{"compound": "ordered Ga0.5Al0.5P0.5As0.5", "space_group": "P3m1, trigonal", "system": "+0.5% biaxial strain in the (0001) plane", "method": "PBEsol", "remark": "without LO-TO splitting", "maximum zone-center phonon frequency (no LO-TO splitting) [1/cm]": 424}
{"compound": "ordered Cd0.5Zn0.5Se", "space_group": "P3m1, trigonal", "system": "+0.5% uniaxial strain along [0001]", "method": "PBE0@PBE", "computed smallest direct gap [eV]": 2.306, "experiment": "unstrained Cd0.5Zn0.5Se (alloy, F-43m): band gap = 2.1 eV (experimental value quoted from Adachi's 2009 compilation)"}
{"compound": "LiBGeO4", "space_group": "I-4, tetragonal", "method": "HSE06@PBE", "computed band gap [eV]": 6.67}
{"compound": "ordered Cd0.5Hg0.5Br2", "space_group": "C2/m, monoclinic", "method": "LDA", "remark": "without LO-TO splitting", "maximum zone-center phonon frequency (no LO-TO splitting) [1/cm]": 167}
{"compound": "tetragonal Pt2Si", "system": "+0.5% biaxial strain in the (001) plane", "method": "PBE", "frequency of the lowest Γ-point optical mode (negative values denote imaginary frequencies) [1/cm]": 135.4}
{"compound": "ordered Mg0.125Cd0.875Se0.375Te0.625", "space_group": "Cm, monoclinic", "method": "HSE06@PBE", "computed smallest direct gap [eV]": 1.272}
{"compound": "IrMn", "space_group": "C2/m", "system": "-0.75% biaxial strain in the (001) plane", "method": "PET-OMat-S (machine-learned potential)", "average volume per atom [Å^3/atom]": 13.2, "experiment": "unstrained IrMn (P4/mmm): volume = 13.53 Å³/atom (diffraction)"}
{"compound": "Cu3Al", "space_group": "P4/mmm, tetragonal", "method": "PBEsol", "cell parameter a [Å]": 3.630, "lattice parameter c [Å]": 3.650, "ρ [g/cm^3]": 7.514, "average distance from each atom to its closest neighbor [Å]": 2.567}
{"compound": "CaZn2PBi", "space_group": "Pmmm, orthorhombic", "method": "PBEsol", "ρ [g/cm^3]": 5.986, "average distance from each atom to its closest neighbor [Å]": 2.604, "cell parameter a [Å]": 3.777, "b [Å]": 5.422, "lattice parameter c [Å]": 5.565, "mean distance d_avg of the 2 nearest atoms from the Bi site [Å]": 3.044}
{"compound": "TiSiC2", "space_group": "R3m", "method": "PBEsol", "low-frequency dielectric constant": 20.0}
{"compound": "YMn2SbO6", "space_group": "R3, rhombohedral", "method": "PBE+U", "formation energy from the elements [eV/atom]": -2.52}
{"compound": "HgSiNP", "space_group": "P3m1, trigonal", "system": "+0.75% uniaxial strain along [11-20]", "method": "PET-OMat-S (machine-learned potential)", "average volume per atom [Å^3/atom]": 17.8}
{"compound": "ordered Mg0.5Zn0.5O", "space_group": "P3m1, trigonal", "method": "rigid-ion Morse (force field)", "average volume per atom [Å^3/atom]": 11.9}
{"compound": "HfSnS4", "space_group": "P3m1, trigonal", "system": "-2% biaxial strain in the (0001) plane", "method": "PBE+D3(BJ)", "harmonic mean of the directional hole effective masses [m0]": 0.387, "strain energy E_s [meV per atom]": 9.731, "mean biaxial stress (tension positive) [GPa]": -3.478}
{"compound": "BiSbS3", "space_group": "C2, monoclinic", "system": "+1% biaxial strain in the (001) plane", "method": "PBEsol", "cell parameter a [Å]": 10.01, "b [Å]": 7.519, "lattice parameter c [Å]": 6.885, "ρ [g/cm^3]": 5.722, "average distance from each atom to its closest neighbor [Å]": 2.561, "minimum first-shell distance around Bi [Å]": 2.627}
{"compound": "ordered PtGe0.375Si0.625", "space_group": "Pm, monoclinic", "system": "+4.5% shear strain between [010] and [100]", "method": "PET-MAD-S 1.6 (machine-learned potential)", "strain energy E_s [meV per atom]": 3.134, "shear stress component [GPa]": 1.723}
{"compound": "ordered HfGe0.5Si0.5O4", "space_group": "Cmmm, orthorhombic", "method": "PBEsol", "remark": "without LO-TO splitting", "maximum zone-center phonon frequency (no LO-TO splitting) [1/cm]": 827}
{"compound": "Li2Pd", "space_group": "R3m", "method": "PBE", "average volume per atom [Å^3/atom]": 15.8, "experiment": "Li2Pd (P6/mmm): volume = 14.09 Å³/atom (diffraction)"}
{"compound": "chalcostibite CuSbS2", "space_group": "Pnma, orthorhombic", "system": "-0.8% biaxial strain in the (001) plane", "method": "MACE-MPA-0+D3(BJ) (machine-learned potential)", "strain energy E_s [meV per atom]": 0.650, "mean biaxial stress (tension positive) [GPa]": -0.653}
{"compound": "ordered HgS0.5Te0.5", "space_group": "P4/mmm, tetragonal", "system": "on the lattice of Eu2STe", "method": "PBEsol+U", "D(E) averaged from about 0.2 eV below to about 0.2 eV above E_F [states/eV per atom]": 0.677, "Fermi velocity averaged over the Fermi surface [10⁵ m/s]": 4.899}
{"compound": "ZrWO5", "space_group": "Pmm2", "system": "at 10 GPa", "method": "PBE", "cell parameter a [Å]": 3.772, "b [Å]": 7.439, "lattice parameter c [Å]": 6.273, "ρ [g/cm^3]": 6.699, "average distance from each atom to its closest neighbor [Å]": 1.887, "minimum first-shell distance around Zr [Å]": 1.952}
{"compound": "WCoNiPdSi8", "space_group": "R3m, rhombohedral", "method": "PBEsol", "computed band gap [eV]": 0.00}
{"compound": "cubic perovskite KNiF3", "space_group": "Pm-3m, cubic", "method": "PBE0", "remark": "not the ground state", "total magnetic moment per atom [μB/atom]": 0.40}
{"compound": "TaSbO5", "space_group": "P1", "system": "P1 order with 67% unlike pairs", "method": "mBJ", "computed band gap [eV]": 3.14}
{"compound": "ZrTaSi2", "space_group": "R-3m, rhombohedral", "method": "PBE", "average volume per atom [Å^3/atom]": 18.3}
{"compound": "LiPd3", "space_group": "Pm-3m, cubic", "method": "r2SCAN", "D(E) averaged from about 0.2 eV below to about 0.2 eV above E_F [states/eV per atom]": 0.896, "Fermi velocity averaged over the Fermi surface [10⁵ m/s]": 3.387}
{"compound": "Hf2TiN3", "space_group": "C2/m, monoclinic", "system": "-3% uniaxial strain along [001]", "method": "WC", "computed band gap [eV]": 0.00}
{"compound": "RbAgMnO3", "space_group": "Pna2_1, orthorhombic", "method": "PBE+U", "formation energy from the elements [eV/atom]": -1.31}
{"compound": "InAl3As4", "space_group": "P-43m", "system": "+2.25% uniaxial strain along [001]", "method": "PBE", "remark": "without LO-TO splitting", "maximum zone-center phonon frequency (no LO-TO splitting) [1/cm]": 352}
{"compound": "Cs3BrI2", "space_group": "C2/m", "system": "at 6 GPa", "method": "AM05", "average volume per atom [Å^3/atom]": 35.2}
{"compound": "Al2S3", "space_group": "R-3c, rhombohedral", "system": "+3% biaxial strain in the (0001) plane, other dimensions held", "method": "TASK", "computed smallest direct gap [eV]": 4.122, "experiment": "unstrained Al2S3 (α, P61): band gap = 4.1 eV (300 K)"}
{"compound": "Mg2SiO4", "space_group": "P-3m1, trigonal", "method": "rigid-ion Morse (force field)", "frequency of the lowest Γ-point optical mode (negative values denote imaginary frequencies) [1/cm]": 110.8}